η2-AlCu, relaxed from P-1 | PBEsol | lattice parameter a 11.95 Å | b 4.066 Å | lattice parameter c 6.840 Å | theoretical density 5.511 g/cc | ⟨d_NN⟩ 2.445 Å | conventional unit-cell parameter β 124.9 deg; vs expt.: density = 5.31 g/cm³ (η)
alpha-quartz SiO2, ε_biax = -0.75% in the (0001) plane | PBE | lattice parameter a 4.985 Å | lattice parameter c 5.528 Å | theoretical density 2.516 g/cc | ⟨d_NN⟩ 1.636 Å | shortest O–neighbor distance in the first coordination shell 1.636 Å | longest center-to-vertex distance in the O coordination polyhedron 1.639 Å; vs expt.: unstrained SiO2 (quartz, P3121): a = 4.9, c = 5.39 Å; unstrained SiO2 (α-quartz (low quartz), P3121): density = 2.65 g/cm³
Nb2O5 (Cmmm), +1% uniaxial strain along [001] | PBEsol | lattice parameter a 3.823 Å | b 13.03 Å | lattice parameter c 3.892 Å | theoretical density 4.552 g/cc | ⟨d_NN⟩ 1.935 Å | shortest Nb–neighbor distance in the first coordination shell 1.897 Å; vs expt.: unstrained Nb2O5 (phase not stated): density = 4.55 g/cm³
Al6P2As3Sb (Cm, no. 8) | PBE | lattice parameter a 7.005 Å | b 12.13 Å | lattice parameter c 6.650 Å | theoretical density 3.352 g/cc | ⟨d_NN⟩ 2.445 Å | conventional unit-cell parameter β 90.00 deg
SrC2N2S2 (C2/c, no. 15) | r2SCAN | lattice parameter a 10.02 Å | b 6.609 Å | lattice parameter c 8.119 Å | theoretical density 2.519 g/cc | ⟨d_NN⟩ 1.519 Å | conventional unit-cell parameter β 90.48 deg; vs expt.: a = 9.855, b = 6.629, c = 8.196 Å (diffraction, on the paper's own axes)
GeSb2Te4 (I-4m2, no. 119), under an applied pressure of 2 GPa | PBEsol | lattice parameter a 5.947 Å | lattice parameter c 11.69 Å | theoretical density 6.641 g/cc | ⟨d_NN⟩ 2.927 Å; vs expt.: GeSb2Te4 (stable, layered, R-3m) at ambient pressure: density = 6.467 g/cm³ (calculated from lattice parameters)
LiGaGe (P63mc) | PBEsol | lattice parameter a 4.196 Å | lattice parameter c 6.769 Å | theoretical density 4.804 g/cc | ⟨d_NN⟩ 2.606 Å | shortest Ga–neighbor distance in the first coordination shell 2.542 Å | longest center-to-vertex distance in the Ga coordination polyhedron 2.772 Å; vs expt.: a = 4.17, c = 6.78 Å (hexagonal, X-ray diffraction), density = 4.84 g/cm³ (hexagonal, from lattice constants)
Sr2CoMoO6 (Fm-3m, no. 225), under an applied pressure of 4.5 GPa | PBE | lattice parameter a 7.860 Å | theoretical density 5.828 g/cc | ⟨d_NN⟩ 2.102 Å | average distance from the Co site to its 6 nearest neighbors 2.008 Å
ordered SnS1.5Se0.5 (P3m1, no. 156), ε_biax = -0.5% in the (0001) plane | PBE+D3(BJ) | lattice parameter a 3.690 Å | lattice parameter c 11.80 Å | theoretical density 4.921 g/cc | ⟨d_NN⟩ 2.607 Å | shortest Sn–neighbor distance in the first coordination shell 2.587 Å | longest center-to-vertex distance in the Sn coordination polyhedron 2.684 Å
Ba2TaSnO6 (P4/mmm, no. 123) | PBEsol | lattice parameter a 4.148 Å | lattice parameter c 8.430 Å | theoretical density 7.672 g/cc | ⟨d_NN⟩ 2.209 Å | shortest Ba–neighbor distance in the first coordination shell 2.929 Å | longest center-to-vertex distance in the Ba coordination polyhedron 2.985 Å
PbZrN2 (P3m1), at 6 GPa | PBE+D3(BJ) | lattice parameter a 3.462 Å | lattice parameter c 6.808 Å | theoretical density 7.673 g/cc | ⟨d_NN⟩ 2.107 Å | shortest Zr–neighbor distance in the first coordination shell 2.018 Å | longest center-to-vertex distance in the Zr coordination polyhedron 2.066 Å
TaOS (Pmn21) | PBEsol | lattice parameter a 3.097 Å | b 5.639 Å | lattice parameter c 5.245 Å | theoretical density 8.302 g/cc | ⟨d_NN⟩ 2.103 Å
Tl4PbTe3 (I4/mcm), +0.75% biaxial strain in the (001) plane | r2SCAN | lattice parameter a 9.027 Å | lattice parameter c 13.23 Å | theoretical density 8.673 g/cc | ⟨d_NN⟩ 3.222 Å | shortest Tl–neighbor distance in the first coordination shell 3.193 Å | longest center-to-vertex distance in the Tl coordination polyhedron 3.728 Å; vs expt.: unstrained Tl4PbTe3 (tetragonal, I4/mcm): a = 8.856 Å, density = 9.07 g/cm³ (experimental density)
marcasite-type RuTe2, +1.2% uniaxial deformation along [100] | PBE | lattice parameter a 5.429 Å | b 6.475 Å | lattice parameter c 4.061 Å | theoretical density 8.286 g/cc | ⟨d_NN⟩ 2.662 Å | shortest Te–neighbor distance in the first coordination shell 2.662 Å; vs expt.: RuTe2 (Pnnm): a = 5.292, b = 6.404, c = 4.012 Å (diffraction, on the paper's own axes); unstrained RuTe2 (pyrite, Pa-3): density = 9.066 g/cm³
EuH2 (Pnma, no. 62) | PBEsol | lattice parameter a 5.932 Å | b 3.628 Å | lattice parameter c 6.902 Å | theoretical density 6.886 g/cc | ⟨d_NN⟩ 2.345 Å | minimum Eu–neighbor distance d_min 2.285 Å; vs expt.: a = 6.239, b = 3.796, c = 7.196 Å (diffraction, on the paper's own axes)
LuScSi2O7 (C2) | PBEsol | lattice parameter a 6.608 Å | b 8.621 Å | lattice parameter c 4.695 Å | theoretical density 4.928 g/cc | ⟨d_NN⟩ 1.723 Å | conventional unit-cell parameter β 102.0 deg
Ge3Bi2Te6 (R3m, no. 160) | r2SCAN+rVV10 | lattice parameter a 4.243 Å | lattice parameter c 64.71 Å | theoretical density 6.919 g/cc | ⟨d_NN⟩ 2.939 Å | shortest Te–neighbor distance in the first coordination shell 2.813 Å | longest center-to-vertex distance in the Te coordination polyhedron 3.277 Å; vs expt.: a = 4.273 Å (powder X-ray diffraction), density = 7.15 g/cm³ (directly measured density)
ordered W0.5Mo0.5As0.5P0.5 (Pmm2, no. 25) | PBE | lattice parameter a 3.290 Å | b 13.19 Å | lattice parameter c 5.711 Å | theoretical density 10.34 g/cc | ⟨d_NN⟩ 2.499 Å | shortest W–neighbor distance in the first coordination shell 2.463 Å
ordered Cd0.75Hg0.25S0.75Se0.25 (P3m1, no. 156) | PBEsol | lattice parameter a 4.176 Å | lattice parameter c 13.60 Å | theoretical density 5.763 g/cc | ⟨d_NN⟩ 2.538 Å
Na4FeO3 (Cc, no. 9), +2% uniaxial deformation along [001] | r2SCAN | lattice parameter a 10.85 Å | b 5.724 Å | lattice parameter c 8.355 Å | theoretical density 2.753 g/cc | ⟨d_NN⟩ 2.078 Å | shortest Fe–neighbor distance in the first coordination shell 1.859 Å; vs expt.: Na4FeO3 (Cc): a = 10.967, b = 5.82, c = 8.224 Å (diffraction, on the paper's own axes); unstrained Na4FeO3 (Cc): density = 2.75 g/cm³ (single crystal)
ZrTiS4 (P-3m1), +1.2% biaxial strain in the (0001) plane | PBE+D3(BJ) | lattice parameter a 3.551 Å | lattice parameter c 11.17 Å | theoretical density 3.638 g/cc | ⟨d_NN⟩ 2.497 Å | shortest S–neighbor distance in the first coordination shell 2.453 Å | longest center-to-vertex distance in the S coordination polyhedron 2.540 Å
BaEuGe4P4 (P4_2mc, no. 105) | PBE+U | lattice parameter a 7.601 Å | lattice parameter c 8.467 Å
InGaAlN3 (P3m1) | PBEsol | lattice parameter a 3.266 Å | lattice parameter c 16.06 Å | theoretical density 5.676 g/cc | ⟨d_NN⟩ 1.963 Å
LiBaAs (P-6m2, no. 187), ε_biax = -2.4% in the (0001) plane | PBE | lattice parameter a 4.441 Å | lattice parameter c 4.656 Å | theoretical density 4.578 g/cc | ⟨d_NN⟩ 2.864 Å | shortest Ba–neighbor distance in the first coordination shell 3.463 Å | longest center-to-vertex distance in the Ba coordination polyhedron 3.463 Å
ordered W0.5Mo0.5Se2 (P-6m2, no. 187), ε_biax = -1% in the (0001) plane | r2SCAN+D3(BJ) | lattice parameter a 3.269 Å | lattice parameter c 13.09 Å | theoretical density 8.163 g/cc | ⟨d_NN⟩ 2.522 Å | shortest W–neighbor distance in the first coordination shell 2.525 Å | longest center-to-vertex distance in the W coordination polyhedron 2.525 Å
MgS2 (R-3m, no. 166) | PBEsol | lattice parameter a 3.930 Å | lattice parameter c 13.61 Å | theoretical density 2.419 g/cc | ⟨d_NN⟩ 2.252 Å
CaLa2FeO6 (R-3) | PBEsol | lattice parameter a 5.752 Å | lattice parameter c 13.21 Å | theoretical density 6.180 g/cc | ⟨d_NN⟩ 2.019 Å
W3MoS4Se4 (Pmm2), +1% biaxial strain in the (010) plane | PBE+D3(BJ) | lattice parameter a 3.245 Å | b 12.41 Å | lattice parameter c 5.621 Å | theoretical density 8.005 g/cc | ⟨d_NN⟩ 2.476 Å | shortest W–neighbor distance in the first coordination shell 2.428 Å
Ta3Ga2 (P4/mbm, no. 127), ε_biax = -2% in the (110) plane | PBE | lattice parameter a 6.891 Å | lattice parameter c 3.445 Å | theoretical density 13.86 g/cc | ⟨d_NN⟩ 2.557 Å | shortest Ta–neighbor distance in the first coordination shell 2.576 Å | longest center-to-vertex distance in the Ta coordination polyhedron 2.749 Å
Y5Pb3 (P6_3/mcm, no. 193) | r2SCAN | lattice parameter a 9.030 Å | lattice parameter c 6.662 Å | theoretical density 7.526 g/cc | ⟨d_NN⟩ 3.136 Å | shortest Y–neighbor distance in the first coordination shell 3.101 Å | longest center-to-vertex distance in the Y coordination polyhedron 3.969 Å
HfSn2S4Se2, two-dimensional crystal | PBE | lattice parameter a 3.729 Å | b 19.55 Å | ⟨d_NN⟩ 2.602 Å | distance between the outermost atomic planes 3.205 Å | shortest Se–neighbor distance in the first coordination shell 2.689 Å | longest center-to-vertex distance in the Se coordination polyhedron 2.770 Å
ordered Zn0.5Hg0.5Se0.75Te0.25 (Pm, no. 6), +1.2% uniaxial deformation along [100] | PBEsol | lattice parameter a 7.090 Å | b 4.191 Å | lattice parameter c 7.248 Å | theoretical density 6.911 g/cc | ⟨d_NN⟩ 2.547 Å | shortest Te–neighbor distance in the first coordination shell 2.625 Å